DFT results

As measured, unstrained C2H4O2SSe (Pc) has a volume of 11.87 Å³/atom (173 K, diffraction). HSE06+D3 predicts that C2H4O2SSe (Pc) (-2% uniaxial strain along [010]) has a volume of 11.9 Å^3/atom.
MACE-MPA-0 (machine-learned potential) gives CoFe2Ni9 (P4/mmm) a lowest zone-center optical phonon frequency (negative if imaginary) of 111.1 1/cm.
GGA-PBEsol gives WMoO6 (P4/mmm) a volume of 13.7 Å^3/atom.
TM gives TaCo4Al3 (I4/mmm) a volume of 12.1 Å^3/atom.
HISS gives BaCaMnO4 (I4mm) (same cell size and shape as BaSrMnO4) a net magnetic moment μ of 0.00 Bohr magnetons per atom.
GGA-PBEsol predicts that Sc3Fe2Au (P4/mmm) has a GH of 49.52 GPa, a polycrystalline Young's modulus (Hill) of 131.3 GPa, an elastic constant C11 of 217.7 GPa, an elastic constant C12 of 70.29 GPa, an elastic constant C13 of 97.10 GPa and an elastic constant C33 of 168.0 GPa.
In the lab, unstrained SiC (4H, P63mc) shows an electron mass of 0.36 m_e (conductivity). GFN1-xTB (tight binding) gives 4H-SiC (P63mc) (+2.4% shear strain between [1-100] and [0001]) (remark: doubtful) an electron band mass of 0.54 mₑ.
MS-B86bl predicts that GeIrF6 (P-3) has a maximum local spin moment of 0.277 μ_B.
GGA-PBEsol gives CoIr2Ni3Si6 (P4mm) a formation energy per atom of -0.54 eV/atom.
r²SCAN gives MgCu2SiSSe3 (Cm) (ε_biax = +1.6% in the (001) plane) a volume of 21.3 Å^3/atom.
PET-MAD-S 1.6 (machine-learned potential) gives RbNCO (R3m) (same cell size and shape as KNCO) (remark: without LO-TO splitting) a top zone-centre optical mode of 2210 1/cm.
r²SCAN predicts that LaCr2Si2 (I4/mmm) (+1.6% strain applied along the [110] axis) has a N(E) within ~0.2 eV of EF of 0.461 states/eV per atom, a maximum local spin moment of 3.486 μ_B, an elastic strain energy of 2.242 meV per atom and an axial stress under uniaxial loading (tensile positive) of 2.370 GPa.
r²SCAN gives Ag2SiSe3 (Cc) a volume of 24.6 Å^3/atom.
vdW-DF-cx predicts that C12H8Br2AgN4 (P-1) (same cell size and shape as C12H8Br2CuN4) (remark: doubtful: a missing or small moment may come from starting with too little spin, or none) has a N(E) within ~0.4 eV of EF of 0.104 states/eV per atom.
GGA-PBEsol predicts that Li2SrAsP (I4mm) has a formation energy per atom of -0.84 eV/atom.
r²SCAN predicts that WPd8 (I4/mmm) has a volume of 14.9 Å^3/atom.
r²SCAN gives CdPt5Pd2 (I4/mmm) (applied [001]–[100] shear of +3.6%) a ⟨dNN⟩ of 2.733 Å, a shortest Pd–X distance (X in the first shell) of 2.707 Å and a maximum distance from Pd to its first-shell neighbors of 2.865 Å.
HSE gives Ti4Mo (R-3m) a formation energy per atom of -0.01 eV/atom.
MACE-MPA-0 (machine-learned potential) predicts that B5PBi2Sb2 (I-4m2) has a volume of 17.8 Å^3/atom.
PET-OMAD-S+D3(BJ) (machine-learned potential) predicts that As2Se3 (C2/m) (-1% strain applied along the [010] axis) has an elastic strain energy of 0.406 meV per atom and an axial stress under uniaxial loading (tensile positive) of -0.578 GPa.
DFT-LDA gives Ru2VO6 (P4_2/mnm) (same cell size and shape as Ta2VO6) a calculated VBM–CBM gap of 0.00 eV.
rev-vdW-DF2 predicts that V2PdPtGe2 (Pmc2_1) (remark: not the ground state) has a net magnetic moment μ of 0.32 Bohr magnetons per atom.
GGA-PBEsol predicts that MnFe2Sn (P4/mmm) has a N(E) within ~0.4 eV of EF of 1.010 states/eV per atom, a spin polarisation of the electronic states near the Fermi level of -2.38 % and a maximum local spin moment of 2.745 μ_B.
r²SCAN gives Ti2Co3Al (P4/mmm) a net magnetic moment μ of 0.35 Bohr magnetons per atom.
MS0 gives In4AlP3As2 (Imm2) a reciprocal of the direction-averaged inverse hole effective mass of 0.332 mₑ.
r²SCAN+rVV10 predicts that HF (Fm-3m) (under an applied pressure of 1.5 GPa) has a calculated smallest valence-to-conduction band gap at the same k-point of 3.808 eV.
optB86b-vdW gives a sheet of Pt3S2Te2Se2 an ionization potential of 5.26 eV.
HSE predicts that MoS3 (Pnma) (ε_biax = +2.4% in the (001) plane) has a calculated smallest valence-to-conduction band gap at the same k-point of 1.982 eV.
optB88-vdW gives WAlO4 (Cmmm) a calculated VBM–CBM gap of 0.00 eV.
G0W0+BSE gives C2F6Te (P2_1/m) an Eb (lowest direct exciton) of 2.751 eV and a n(589 nm) with excitonic effects of 1.604.
Measurements on unstrained LiH3O2 (C2/m) find a volume of 7.59 Å³/atom (diffraction). DFT-LDA gives LiH3O2 (C2/m) (ε_biax = +1.5% in the (001) plane) a volume of 6.8 Å^3/atom.
r²SCAN gives ordered Ca2Cu4Si0.5Ge0.5As3 (I-42m) a formation energy per atom of -0.56 eV/atom.